Computed values

Calculations on Ba2O9SrTi3 (space group Amm2) with SevenNet-l3i5 (machine-learned potential) yield an energy of formation of -3.11 eV per atom.

Calculations on Si2TaZr (space group P2_1/m) with WC yield an energy of formation of -0.73 eV per atom.

With PBE+D3(BJ), we obtain for Te2Zr (space group P-3m1) an energy of formation of -0.89 eV per atom. Experimentally, Te2Zr (P-3m1) has a formation enthalpy of -294.1 kJ/mol (powder, 298.15 K, fluorine combustion calorimetry).

Calculations on GaAl2P3 (space group P3m1) with PBE+D3(BJ) (remark: doubtful: it includes the strain energy of another functional's geometry) yield an energy of formation of -0.53 eV per atom.

With DFT (LDA), we obtain for HgIn2Se4 (space group I-4) (remark: doubtful: it includes the strain energy of another functional's geometry) an energy of formation of -0.41 eV per atom.

With r2SCAN+rVV10, we obtain for CuAu-ordered AgInSe2 (space group P-4m2) an energy of formation of -0.49 eV per atom. In the lab, AgInSe2 (I-42d) shows a formation enthalpy of -241.8 kJ/mol.

Calculations on ScPdSn (space group F-43m) with DFT (LDA) yield an energy of formation of -0.88 eV per atom.

With LAK, we obtain for ordered Sn0.375Si0.625 (space group R3m) (remark: doubtful: it includes the strain energy of another functional's geometry) an energy of formation of 0.20 eV per atom.

With DFT (LDA), we obtain for BaSrTi2O6 (space group Fm-3m) (remark: doubtful: it includes the strain energy of another functional's geometry) an energy of formation of -3.50 eV per atom.

Calculations on I2MgO2Si (space group Pmm2) with SevenNet-0 (machine-learned potential) (remark: doubtful: it includes the strain energy of another functional's geometry) yield an energy of formation of -1.50 eV per atom.

With optB88-vdW, we obtain for ordered Hf0.25Ti0.75Si2 (space group Amm2) an energy of formation of -0.47 eV per atom.

With DFT-r2SCAN, we obtain for tetragonal rutile O2Sn an energy of formation of -1.90 eV per atom. Measurements on O2Sn (P42/mnm) find a formation enthalpy of -577.63 kJ/mol, or -1.9956 eV/atom (tetragonal, 298 K).

Calculations on CN2Ta3 (space group R32) with MACE-MPA-0 (machine-learned potential) yield an energy of formation of -0.78 eV per atom.

Calculations on BaOSeSr (space group P4/mmm) with MACE-MPA-0+D3(BJ) (machine-learned potential) yield an energy of formation of -2.21 eV per atom.

With DFT-PBEsol, we obtain for LuGa2AlO6 (space group R3) an energy of formation of -2.61 eV per atom.

With DFT (LDA), we obtain for MgCoNi2C (space group P4/mmm) an energy of formation of -0.19 eV per atom.